Simulation summary

Within r2SCAN+D4, BiYLi2I6 (space group Pm) is found to have an atomic volume of 37.3 A^3/atom.
Cu3Mn (space group P6_3/mmc) was studied in DFT (r2SCAN), where its atomic volume equals 12.2 A^3/atom.
Within hybrid DFT (HSE06), Al3HTe4 (space group C2) (spin-restricted) is found to have an atomic volume of 30.8 A^3/atom.
Zn2Ru4CaGe2 (space group I4/mmm) was studied in DFT (r2SCAN), where its atomic volume equals 16.0 A^3/atom.
Within r2SCAN+rVV10, TaI2Cl2 (space group Immm) is found to have an atomic volume of 30.1 A^3/atom.
Within DFT (r2SCAN), LaNi3Ga2 (space group P6/mmm) is found to have an atomic volume of 15.6 A^3/atom.
Sn3CdCa5 (space group Cmcm) was studied in DFT (r2SCAN), where its atomic volume equals 29.9 A^3/atom.
In the lab, TiAgLaO4 (P4/nmm) shows a volume of 13.31 Å³/atom (diffraction). TiAgLaO4 (space group P4/nmm) was studied in DFT (r2SCAN), where its atomic volume equals 13.3 A^3/atom.
Within r2SCAN+rVV10, AuBaF (space group P4/nmm) is found to have an atomic volume of 23.8 A^3/atom.
Na5(BF4)2F3 (space group P3) was studied in DFT (r2SCAN), where its atomic volume equals 13.4 A^3/atom.
Sb2OSe2 (space group C2/m) was studied in vdW-DF-cx, where its atomic volume equals 23.2 A^3/atom.
NbCs2SCl5 (space group I4mm) was studied in r2SCANh, where its atomic volume equals 31.4 A^3/atom.